- monoclinic NbZnI4 [C2/m, #12]: BEEF-vdW energy of formation -0.50 eV/atom
- rhombohedral ZnGa4P4S [R3m, #160]: PET-MAD-S 1.6 (machine-learned potential) volume 20.1 Å³/atom
- TiAuIn2 [P4/mmm]: HSE06 hybrid DFT volume 19.1 Å³/atom
- tetragonal HfV2In4 [I4/mmm, #139]: HSE03+SOC calculated band gap 0.00 eV
- tetragonal RbLiCdSe2 [I-4m2, #119]: HSE06 hybrid DFT calculated band gap 2.46 eV
- orthorhombic TaIrNi [Imm2, #44]: DFT (PBEsol) (remark: without LO-TO splitting) top optical phonon 215 cm-1
- tetragonal RuAl2 [I4/mmm, #139]: DFT (PBEsol) energy of formation -0.66 eV/atom
- tetragonal CuNb2Sb3 [P-4m2, #115], -1.5% uniaxial strain along [001]: DFT (PBEsol) (remark: without LO-TO splitting) top optical phonon 238 cm-1
- orthorhombic Ti4Ni3Cu [Pmmm, #47]: PET-OMat-S (machine-learned potential) (remark: without LO-TO splitting) top optical phonon 274 cm-1
- hexagonal SrPdCu4 [P-6m2, #187]: r2SCAN meta-GGA energy of formation -0.20 eV/atom
- rhombohedral vanadium aluminum carbide (V2AlC) [R-3m, #166]: PET-OMAD-S (machine-learned potential) lowest optical phonon at the zone centre (negative if imaginary) 177.5 cm⁻¹
- trigonal BaCd2O3 [P-3m1, #164]: HSE06 hybrid DFT calculated band gap 1.95 eV
- rhombohedral Ag8TeF6 [R-3, #148]: SevenNet-0 (machine-learned potential) lowest optical phonon at the zone centre (negative if imaginary) 14.77 cm⁻¹
- tetragonal MgBeGe2As4 [I-4, #82]: SCAN0 calculated band gap 2.06 eV
- monoclinic Li2CdSiSe3Te [Cm, #8]: PET-OMat-S (machine-learned potential) energy of formation -0.75 eV/atom
- orthorhombic strontium pyrotantalate (Sr2Ta2O7) [Cmcm, #63], at 5 GPa: r2SCAN meta-GGA volume 13.5 Å³/atom; vs experiment: Sr2Ta2O7 (Cmc21) at ambient pressure: volume 13.84 Å³/atom (diffraction)